[r²SCAN+rVV10] Zr2Ti3Ni2 in C2/m: density of states within about 0.2 eV of the Fermi level = 0.970 states/eV per atom
[r²SCAN+D3(BJ)-ATM+SOC] (100)-oriented Au2Cu2SnSb surface in I4mm, 4.2 Å slab (remark: doubtful): density of states within about 0.2 eV of the Fermi level = 0.244 states/eV per atom
[rMS-RPBEl] Hf2ZrIn3, (010)-oriented slab, thickness ≈ 13 Å, indexed as {110} in the underlying tetragonal cell, Cd substituted for the outermost In: density of states within about 0.2 eV of the Fermi level = 0.857 states/eV per atom
[HSE06] MnCoB2 in Pmc21: density of states within about 0.2 eV of the Fermi level = 0.177 states/eV per atom, spin polarisation near the Fermi level = 39.57 %, largest spin moment on one atom = 3.067 μB
[r2SCAN] (010)-oriented Ca2NiC2 surface in P-3m1, 4.4 Å slab: density of states within about 0.2 eV of the Fermi level = 0.598 states/eV per atom
[LDA] NiNb2S6 in C2/m, sheet, 1 layer: density of states within about 0.2 eV of the Fermi level = 0.204 states/eV per atom
[optPBE-vdW] (001)-oriented beta-LiSn surface in I4_1/amd, 10.7 Å slab (remark: doubtful): density of states within about 0.2 eV of the Fermi level = 0.464 states/eV per atom
[HSE06] (101)-oriented Fe4Al3 surface in I4/mmm, 8.7 Å slab: density of states within about 0.2 eV of the Fermi level = 0.290 states/eV per atom, spin polarisation near the Fermi level = -22.29 %, largest spin moment on one atom = 3.135 μB
[HSE06] (0001)-oriented NbNi3 surface in R-3m, 12.8 Å slab: density of states within about 0.2 eV of the Fermi level = 0.303 states/eV per atom
[BEEF-vdW] Zr2FeSi2 in P4/mbm: density of states within about 0.2 eV of the Fermi level = 0.581 states/eV per atom
[PBEsol] (10-10)-oriented HfTiSi surface in P-62m, 12.0 Å slab: density of states within about 0.2 eV of the Fermi level = 0.898 states/eV per atom
[PBEsol+SOC] UAuSn in P6_3/mmc: density of states within about 0.2 eV of the Fermi level = 1.637 states/eV per atom, largest spin moment on one atom = 2.312 μB, largest orbital moment on one atom, in size = 1.336 μB [experiment: UAuSn (alloy, P63/mmc): ordered moment 1.1 μB (for U, neutron powder diffraction)]
[PBEsol] V2MoMn, (110)-oriented slab, ca. 8 Å thick, outermost manganese exchanged for hafnium: density of states within about 0.2 eV of the Fermi level = 1.058 states/eV per atom
[rMS-RPBEl] Ta4W, (100)-oriented slab, around 7 Å thick, {210} surface in the parent cubic setting, substitutional Nb on the outermost Ta sites: density of states within about 0.2 eV of the Fermi level = 1.006 states/eV per atom
[r2SCAN] (100)-oriented PdGaAl surface in I4mm, 8.3 Å slab: density of states within about 0.2 eV of the Fermi level = 0.267 states/eV per atom
[HSE06] (10-10)-oriented Sc2ZrO surface in P6_3/mmc, 13.6 Å slab: density of states within about 0.2 eV of the Fermi level = 0.705 states/eV per atom
[HSE06] (001)-oriented Nb4Au surface in C2/m, 21.7 Å slab: density of states within about 0.2 eV of the Fermi level = 0.688 states/eV per atom
[vdW-DF-C09] (100)-oriented lanthanum cobalt oxyphosphide surface in P4/nmm, 9.7 Å slab: density of states within about 0.2 eV of the Fermi level = 0.299 states/eV per atom, largest spin moment on one atom = 0.001 μB
[PBEsol] (100)-oriented RuCrO4 surface in Cmmm, 12.6 Å slab (remark: doubtful): density of states within about 0.2 eV of the Fermi level = 0.653 states/eV per atom, spin polarisation near the Fermi level = 23.62 %, largest spin moment on one atom = 1.620 μB
[optB88-vdW] (0001)-oriented BaPb3 surface in R-3m, 22.6 Å slab: density of states within about 0.2 eV of the Fermi level = 0.485 states/eV per atom
[HSE06] (100)-oriented Mo2CoB2 surface in Immm, 11.0 Å slab: density of states within about 0.2 eV of the Fermi level = 0.448 states/eV per atom
[PBEsol] (100)-oriented HfPt8 surface in I4/mmm, 16.8 Å slab: density of states within about 0.2 eV of the Fermi level = 1.040 states/eV per atom
[GAM] (010)-oriented WMoGeSi3 surface in Cmcm, 11.9 Å slab: density of states within about 0.2 eV of the Fermi level = 0.442 states/eV per atom
[r2SCAN] Mg2AuAg in Fm-3m, (110) surface, 13.9 Å film: density of states within about 0.2 eV of the Fermi level = 0.310 states/eV per atom
[AM05] (10-11)-oriented Ni2Se3 surface in R-3c, 7.5 Å slab: density of states within about 0.2 eV of the Fermi level = 0.736 states/eV per atom
[LDA] (100)-oriented TaIrNiZn surface in I-4m2, 7.8 Å slab: density of states within about 0.2 eV of the Fermi level = 0.733 states/eV per atom
[r2SCAN] (110)-oriented MnP-type tungsten phosphide surface, 5.6 Å slab: density of states within about 0.2 eV of the Fermi level = 0.508 states/eV per atom
[r2SCAN] (110)-oriented Ta5WC6 surface in C2/m, 8.9 Å slab: density of states within about 0.2 eV of the Fermi level = 0.383 states/eV per atom
[BLYP] (100)-oriented BaZnGe3 surface in I4mm, 4.7 Å slab (remark: doubtful): density of states within about 0.2 eV of the Fermi level = 0.564 states/eV per atom
[PBEsol] (10-10)-oriented BaRuV2O8 surface in P-3m1, 9.5 Å slab: density of states within about 0.2 eV of the Fermi level = 0.325 states/eV per atom, spin polarisation near the Fermi level = 89.55 %, largest spin moment on one atom = 0.576 μB
[HSEsol] CoPdGe2Si2 in R3m, (11-20) surface, 7.9 Å film: density of states within about 0.2 eV of the Fermi level = 0.289 states/eV per atom
[vdW-DF-cx] MnIr5, (010)-oriented slab, ≈11-Å-thick layer: density of states within about 0.2 eV of the Fermi level = 1.019 states/eV per atom, spin polarisation near the Fermi level = 14.39 %, largest spin moment on one atom = 2.156 μB